| formula | symmetry | method | remark | computed band gap [eV] | measured |
|---|---|---|---|---|---|
| beta-tantalum oxynitride | - | DD-r²SCANH with spin-orbit coupling | - | 3.24 | band gap 2.5 eV |
| NiCu2O4 | C2/c, No. 15 | DFT-r2SCAN | - | 0.29 | - |
| orthorhombic perovskite GaYO3 | - | DD-r²SCANH with spin-orbit coupling | - | 6.97 | - |
| Nb2Ca3O8 | R-3m, No. 166 | DFT-HSE06 | - | 5.84 | - |
| NaRbS2O7 | P-1, No. 2 | DFT-r2SCAN | - | 6.21 | - |
| BeZnSi2N4 | I-4, No. 82 | DFT-HSE06 | - | 4.79 | - |
| In3RbO5 | Pnma, No. 62 | DFT-HSE06 | - | 3.01 | - |
| Rb2Pb2Se3 | C2/c | DD-r²SCANH with spin-orbit coupling | - | 1.38 | - |
| Tl7NaS8O24F8 | Cm, No. 8 | DFT-HSE06 | - | 6.21 | - |
| CsHf2Br9 | P2/c | GW (G0W0 from r²SCAN) | - | 5.39 | - |
| Au2CuSr3 | Pnma, No. 62 | DFT-HSE06 | - | 0.00 | - |
| LiBeBO3 | P-1 | r²SCAN+rVV10 | - | 6.98 | - |
| SrNaAs | P-62m, No. 189 | DFT-HSE06 | - | 1.57 | - |
| ThK2Te3 | C2/m, No. 12 | DFT-HSE06 | - | 2.65 | - |
| Bi2MnZr4 | I4/mcm, No. 140 | DFT-r2SCAN | - | 0.00 | - |
| trigonal yttrium oxysulphide | - | DFT-HSE06 | - | 4.12 | band gap 4.7 eV |
| lithium trivanadate | P21/m, No. 11 | DD-r²SCANH | - | 3.99 | - |
| La12Sn5Se28 | P1 | r²SCAN+rVV10 | - | 1.08 | - |
| ZrAsS | Immm | r²SCAN+rVV10 | - | 0.00 | - |
| SnZn11Mg12Se24 | Pm, No. 6 | HSEsol | - | 1.50 | - |
| BaSiN2 | Cmce, No. 64 | evGW0 | - | 4.78 | band gap 4.1 eV (powder, diffuse reflectance) |
| Ag7PbCr8Hf8S32 | Fmm2 | DFT-HSE06 | - | 0.00 | - |
| TbBiO2Cl2 | P4mm | DFT-HSE06 | 4f levels left out | 3.89 | - |
| MoSr2O5 | Pnma, No. 62 | r²SCAN+rVV10 | - | 2.58 | - |